tetragonal aluminum niobate (P-4m2, no. 115) was studied in AM05 (remark: doubtful), where its harmonic average of the effective mass of holes over crystal directions equals 1.026 mₑ.

monoclinic GeSi3O8 (C2, no. 5) (-2.4% equibiaxial strain in (100)) was studied in rigid-ion Morse (force field), where its average volume per atom equals 13.8 Å3/atom.

A freestanding sheet of Sc2Sb2S3Te3 was studied in HSEsol, where its calculated minimum direct band gap equals 1.797 eV.

orthorhombic GeSi2O6 (C222, no. 21) (uniaxially strained by +0.8% along [001]) was studied in HSE06@PBE, where its calculated minimum direct band gap equals 6.370 eV.

orthorhombic SnGe2 (Pnnm, no. 58) was studied in DFT-PBE, where its D(E) averaged from about 0.2 eV below to about 0.2 eV above EF equals 0.485 states/eV per atom.

Within DFT-PBEsol, tetragonal strontium carbide (uniaxially strained by +1% along [001]) is found to have an average volume per atom of 18.6 Å3/atom. Measurements on unstrained SrC2 (I4/mmm) find a volume of 19.09 Å³/atom (diffraction).

orthorhombic TiW (Cmmm, no. 65) was studied in DFT-PBE, where its average volume per atom equals 16.2 Å3/atom.

Within GFN1-xTB (tight binding), CuPt-ordered Ga2PAs is found to have an average volume per atom of 23.2 Å3/atom.

rhombohedral Mn2Fe4CdPb (R-3m, no. 166) (keeping the Mn2Fe4CdGe lattice) was studied in DFT-PBE, where its calculated band gap Eg equals 0.00 eV.

Within DFT (LDA), rhombohedral Ta2Nb2C3Si (R3m, no. 160) ([0001] axis strained by +1.5%, remaining dimensions unchanged) is found to have a D(E) averaged from about 0.2 eV below to about 0.2 eV above EF of 0.512 states/eV per atom, an E_strained − E_unstrained of 3.225 meV atom⁻¹ and a uniaxial tensile stress (negative in compression) of 5.638 GPa.

orthorhombic Pb3HfSn2O9 (Cmmm, no. 65) was studied in DFT-PBEsol (remark: doubtful), where its effective mass of electrons equals 0.30 mₑ.

cubic potassium niobate (Pm-3m, no. 221) (uniaxially strained by +2.4% along [111]) was studied in DFT-PBE, where its E_strained − E_unstrained equals 5.339 meV atom⁻¹ and its uniaxial tensile stress (negative in compression) equals 5.641 GPa.

trigonal Bi5SbSe2Te7 (P3m1, no. 156) (+0.5% equibiaxial strain in (0001)) was studied in GFN1-xTB (tight binding), where its E_strained − E_unstrained equals 0.251 meV atom⁻¹ and its mean biaxial stress (tension positive) equals 0.280 GPa.

W3MoSe8 (Pm) was studied in vdW-DF-cx, where its formation energy equals -0.50 eV/atom.

Within DFT (LDA), rhombohedral ReSTe (R3m, no. 160) is found to have an elastic constant C13 of 41.61 GPa, an elastic constant C33 of 76.10 GPa, an elastic constant C44 of 10.09 GPa and a Poisson's ratio νH in the Hill approximation of 0.328.

Within DFT-PBEsol, cubic Fe3NiP (Pm-3m, no. 221) is found to have a maximum local spin moment of 2.068 Bohr magnetons.